* trigonal LiBaTmCl₆ [P3̄1c, trigonal]: r²SCAN+rVV10 cell volume per atom 28.2 Å³ per atom
* tetragonal Sr₂Pd₄Ga₃Sb [P4̄m2, tetragonal]: r2SCAN cell volume per atom 20.8 Å³ per atom
* Sr2LaPd [P4/nmm]: r2SCAN cell volume per atom 42.1 Å³ per atom
* Tl2ReCl2F4 [C2/m]: r²SCAN+rVV10 cell volume per atom 19.6 Å³ per atom
* LaFe2C3 [Cmcm]: r2SCAN cell volume per atom 12.7 Å³ per atom
* tetragonal CuFeRhS₄ [P4₁22, tetragonal]: r2SCAN cell volume per atom 16.4 Å³ per atom
* Y4AuPTe2 [P2/m]: r²SCAN+rVV10 cell volume per atom 26.6 Å³ per atom
* CsAg4Pb3Cl12 [R32]: r²SCAN+rVV10 cell volume per atom 31.9 Å³ per atom
* tetragonal ordered Zr₀.₂₅Ti₀.₇₅Au [P4mm, tetragonal]: r2SCAN cell volume per atom 17.6 Å³ per atom
* monoclinic Sc₆PSe₅ [C2/m, monoclinic]: r2SCAN cell volume per atom 20.2 Å³ per atom
* triclinic C₂₀H₃₄N₄O₁₈U₂ [P1̄, triclinic]: r²SCAN+rVV10 cell volume per atom 9.0 Å³ per atom
* rhombohedral CuPSe₃ [R3̄, rhombohedral]: r²SCAN+rVV10 cell volume per atom 21.7 Å³ per atom
* monoclinic PdCu₃Al₂ [C2/m, monoclinic]: r2SCAN cell volume per atom 13.0 Å³ per atom
* orthorhombic Na(H₂)(SH) [Pmc2₁, orthorhombic]: r²SCAN+rVV10 cell volume per atom 18.8 Å³ per atom
* tetragonal Cs₃InGa₈ [I4̄m2, tetragonal]: r2SCAN cell volume per atom 27.4 Å³ per atom
* Cs4Pr3BiS8 [R-3m]: r²SCAN+rVV10 cell volume per atom 31.1 Å³ per atom
* Ca2Au2Zn3 [C2/m]: r2SCAN cell volume per atom 20.2 Å³ per atom
* cubic Rb₂MnSnBr₆ [Fm3̄m, cubic]: r²SCAN+U+rVV10 cell volume per atom 34.1 Å³ per atom
* monoclinic NaScV₂O₇ [C2, monoclinic]: r2SCAN cell volume per atom 13.6 Å³ per atom
* La2AlVO6 [P21/c]: r²SCAN+U cell volume per atom 11.6 Å³ per atom
* tetragonal RbLi₂AsSe₄ [I4̄2m, tetragonal]: r²SCAN+rVV10 cell volume per atom 26.4 Å³ per atom
* cubic europium polonide [Fm3̄m, cubic]: r²SCAN+rVV10 cell volume per atom 37.1 Å³ per atom [experimental value: volume 37.93 Å³/atom (diffraction)]
* orthorhombic Ti₂NiPd₆ [Fmmm, orthorhombic]: r2SCAN cell volume per atom 14.5 Å³ per atom
* triclinic C₂₂H₂₀N₄O₆ [P1̄, triclinic]: r²SCAN+rVV10 cell volume per atom 9.4 Å³ per atom
* hexagonal CaPdGe [P6̄2m, hexagonal]: r2SCAN cell volume per atom 19.6 Å³ per atom
* rhombohedral Pd₁₂Cu₆Au [R3̄, rhombohedral]: r2SCAN cell volume per atom 14.1 Å³ per atom
* orthorhombic Ta₂VPt₃ [Pmma, orthorhombic]: r2SCAN cell volume per atom 15.6 Å³ per atom
* ReI3 [P21/m]: r²SCAN+rVV10 cell volume per atom 36.6 Å³ per atom [experimental value: volume 35.92 Å³/atom (diffraction)]
* monoclinic SrBiCuS₃ [P2₁/m, monoclinic]: r2SCAN cell volume per atom 23.7 Å³ per atom
* La3Ni2Rh2As4 [P-3m1]: r2SCAN cell volume per atom 20.4 Å³ per atom
* rhombohedral NiTi₃Te₆ [R3̄, rhombohedral]: r2SCAN cell volume per atom 24.6 Å³ per atom
* tetragonal Ca₅Sn₃H [I4/mcm, tetragonal]: r2SCAN cell volume per atom 27.7 Å³ per atom